Benchmark for LiP5 (Pna21)

Volume: calculated: DFT (PBE) 19.38 Å³/atom; PET-OMAD-S (machine-learned potential) 18.24 Å³/atom; HSE06+D3 17.59 Å³/atom; MACE-MPA-0 (machine-learned potential) 18.99 Å³/atom; DFT (r2SCAN) 19.32 Å³/atom | expt.: 18.74 Å³/atom (diffraction)